First-principles data

tetragonal Ca1 Ga3 Li1 [I-4m2] was studied in HSE, where its bulk modulus B equals 50 GPa.
MgMnF6 [Fm-3m] (spins up-down-up-down) was studied in PBEsol+U, where its net spin moment equals 0.00 Bohr magnetons per atom.
cubic Cl8 Ge3 [F-43c] was studied in rVV10, where its volume equals 29.1 Å³ per atom.
monoclinic Ag1 Au1 La4 Sn4 [Cm] was studied in GGA-PBEsol, where its calculated Eg equals 0.00 eV.
tetragonal Au1 Pt9 Sn2 [P4/mmm] was studied in r²SCAN, where its ΔHf equals -0.23 eV atom⁻¹.
Within r²SCAN, orthorhombic Cu4 Gd1 Sc1 [Pmma] is found to have a net spin moment of 1.23 Bohr magnetons per atom.
rhombohedral Al1 Cu3 Ti1 [R-3m] (R-3m configuration, 57% heteroatomic pairs) was studied in BEEF-vdW (remark: doubtful: it includes the strain energy of another functional's geometry), where its total energy minus that of the R3m configuration in which 57% of pairs are unlike equals -3.968 meV per atom.
hexagonal Se8 V1 W3 [P-6m2] was studied in BEEF-vdW (remark: doubtful: it includes the strain energy of another functional's geometry), where its ΔHf equals -0.53 eV atom⁻¹.
In3Ga2As3Sb2 [I-4m2] (-2.4% uniaxial strain along [100]) was studied in GGA-PBEsol, where its volume equals 28.0 Å³ per atom.
monoclinic C4 Mo1 W2 Zr1 [C2/m] was studied in r²SCAN, where its a-axis lattice constant equals 10.39 Å, its unit-cell parameter b equals 3.115 Å, its lattice constant c equals 5.520 Å, its ρ equals 11.35 g/cm^3, its mean nearest-neighbour distance equals 2.151 Å and its lattice parameter β (conventional cell) equals 99.36 deg.
Mn3Se4 [P63/m] was studied in r²SCAN, where its net spin moment equals 1.54 Bohr magnetons per atom.
monoclinic S1 Se1 Sn6 Te4 [Cm] (in the Pb6SSeTe4 lattice) was studied in HSE, where its calculated minimum vertical band gap equals 0.533 eV.
MnFeCd [Pnma] (on the lattice of MnFeGa) was studied in GGA-PBEsol (remark: doubtful), where its net spin moment equals 0.24 Bohr magnetons per atom.
Within GGA-PBEsol, hexagonal Ga1 Hf1 Ni1 [P-62m] (-1.5% isotropic strain within the (0001) plane) is found to have a N(E) within ~0.2 eV of EF of 0.416 states/eV per atom, an E(ε) − E(0) of 4.528 meV per atom and an average of the two in-plane principal stresses (tension taken as positive) of -2.147 GPa.
Within GGA-PBEsol, trigonal C1 Gd2 N2 O2 [P-3m1] (in the Nd2CN2O2 lattice) is found to have a mean nearest-neighbour distance of 1.843 Å and a mean bond length between the Gd site and its 7 nearest neighbours of 2.438 Å.
MoIrRu3Ni3 [P-4m2] (on the lattice of MoIrCo3Ni3) was studied in GGA-PBEsol, where its mean nearest-neighbour distance equals 2.502 Å and its mean bond length between the Ru site and its 12 nearest neighbours equals 2.524 Å.
Within HSE, tetragonal Al1 Mg1 Pd6 [P4/mmm] is found to have a N(E) within ~0.2 eV of EF of 0.658 states/eV per atom.
Within r²SCAN, rhombohedral Ag1 I5 In4 [R-3m] is found to have a calculated Eg of 1.23 eV.
Within PBEsol+DMFT, hexagonal As1 C2 Pb1 V4 [P-6m2] is found to have a maximum PM-phase persistent d-shell moment of 0.278 Bohr magnetons, a largest instantaneous d-shell magnetic moment of 1.840 Bohr magnetons and a quasiparticle mass enhancement factor m*/mb of 1.279.
tetragonal K3 Nb1 O4 [I-42m] was studied in GGA-PBEsol, where its G_Hill equals 11.03 GPa, its E_VRH equals 29.93 GPa, its elastic stiffness coefficient c11 equals 46.64 GPa, its elastic stiffness coefficient c12 equals 27.44 GPa and its elastic stiffness coefficient c13 equals 30.28 GPa.
Within sX-LDA, monoclinic Ge5 H10 N2 Te2 [C2/c] (pressure: 6 GPa) is found to have a calculated minimum vertical band gap of 2.256 eV.
Within GW (G₀W₀@HSE06), Al2Hf2O7 [C2/m] is found to have a calculated minimum vertical band gap of 5.937 eV.
Within TM, tetragonal Sn1 Zr2 [P4/nmm] is found to have a ΔHf of -0.59 eV atom⁻¹.
Experiment gives SrWO4 (I41/a) a formation enthalpy of -1639 kJ/mol (298 K, Barin's thermochemical tables). Within HSE, SrWO4 [I41/amd] is found to have a ΔHf of -2.66 eV atom⁻¹.
Within r²SCAN, tetragonal Ta1 V7 [I4/mmm] (+3% shear deformation between [001] and [100]) is found to have a mean nearest-neighbour distance of 2.564 Å, a shortest V–neighbor distance in the first coordination shell of 2.538 Å and a distance from V to its farthest first-shell neighbor of 3.165 Å.
monoclinic Au3 Co3 In2 [Pm] was studied in GGA-PBEsol, where its volume equals 15.3 Å³ per atom.
In experiments on C6H2Cl2O4 (P21/c), the volume is 12.31 Å³/atom (100 K, diffraction). Within PBEsol+D3(BJ), monoclinic C6H2Cl2O4 [P2_1/c] is found to have a volume of 11.1 Å³ per atom.
Within HSE, tetragonal Mo1 O8 Ta3 [I4/mmm] is found to have a net spin moment of 0.42 Bohr magnetons per atom.
In the lab, unstrained CdSe (P63mc) shows a volume of 28.05 Å³/atom (diffraction). Within OFR2, B1 cadmium selenide (uniaxial strain ∥ [001]: +0.75%) is found to have a volume of 22.5 Å³ per atom.
Within PBEsol+DMFT, orthorhombic Al2 B2 Cr3 [Cmmm] (remark: not the ground state) is found to have a maximum PM-phase persistent d-shell moment of 2.393 Bohr magnetons and a largest instantaneous d-shell magnetic moment of 2.906 Bohr magnetons.
Within MACE-MPA-0 (machine-learned potential), cubic Al1 O6 Ru1 Sr2 [Fm-3m] (remark: not the ground state) is found to have a bulk modulus B of 157 GPa.
Within r²SCAN, cubic Al1 Be1 Ir1 Zr1 [F-43m] is found to have a directionally averaged hole effective mass (harmonic mean) of 0.469 m_0, a G_Hill of 58.33 GPa, an E_VRH of 157.6 GPa, an elastic stiffness coefficient c11 of 218.3 GPa and an elastic stiffness coefficient c12 of 154.6 GPa.